Task: estimate the BLYP result for tolbachite (cupric chloride) (remark: it relaxed far from the starting structure).
Answer: unit-cell edge length a 16.672 Å, lattice parameter b 3.352 Å, c-axis length 13.271 Å and unit-cell angle β 129.93 deg
Experimentally, CuCl2 (C2/m) has a = 6.904, b = 3.3, c = 6.824 Å (298 K, powder X-ray diffraction, on the paper's own axes).

Q: What does DFT-PBEsol give for SnGa4S7 (space group Pc, No. 7)?
A: The unit-cell edge length a is 7.232 Å, the lattice parameter b is 6.354 Å, the c-axis length is 12.407 Å and the unit-cell angle β is 106.64 deg.
Measurements on it find a = 7.269, b = 6.361, c = 12.408 Å (293 K, X-ray diffraction, on the paper's own axes).

Q: What does vdW-DF3-opt2 give for CuDyGe (space group P63mc, No. 186)?
A: The unit-cell edge length a is 4.234 Å and the c-axis length is 7.149 Å.
In experiments on it, a = 4.231, c = 7.179 Å (polycrystal, 300 K, powder XRD).

Q: What does DFT-HSE06 give for antifluorite dirubidium oxide?
A: The unit-cell edge length a is 6.777 Å.
In experiments on it, a = 6.74 Å (fluorite, X-ray diffraction).